When a (100) slab of Zn2GaPN4 (I-4) (6.7 Å slab) is calculated with vdW-DF2 (remark: doubtful: the cell's symmetry or starting geometry may have kept it from a lower structure), the ionization energy is 6.48 eV.
When Sn substituting for Ge (6-fold site) in LaOsGe3 (I4mm) (6.67% Sn) is calculated with HSE06 hybrid DFT, the mean density of states in a window of roughly ±0.4 eV centred on EF is 0.296 states/eV per atom.
We ran HISS+SOC on a (010) slab of TaNb2Mo3 (Cmmm) (6.9 Å slab) and found that its workfunction is 4.91 eV.
When a neutral Ge vacancy in Hf3Co4Ge2Si2 (Immm) (33-atom cell) is calculated with r2SCAN+rVV10, the mean density of states in a window of roughly ±0.4 eV centred on EF is 0.621 states/eV per atom.
We ran HSE06 hybrid DFT on a (001) slab of YTaN2O (Pnma) (11.0 Å slab) and found that its theoretical Eg is 2.94 eV. Measurements on bulk YTaN2O (alloy, Pnma) find a band gap of 2.1 eV (diffuse reflectance).
We ran HSE06 hybrid DFT on a (10-10) slab of MgYAl (P6_3/mmc) (4.4 Å slab) (remark: doubtful: it includes the strain energy of another functional's geometry) and found that its surface energy per unit area is 1.41 J/m^2.
We ran HSE06 hybrid DFT on a (010) slab of HgZn3SSe3 (Cm) (6.0 Å slab) and found that its theoretical Eg is 2.48 eV.
We ran HISS on a neutral C interstitial in HfZrCoSi2 (C2/m) (30-atom cell) and found that its mean density of states in a window of roughly ±0.4 eV centred on EF is 0.332 states/eV per atom.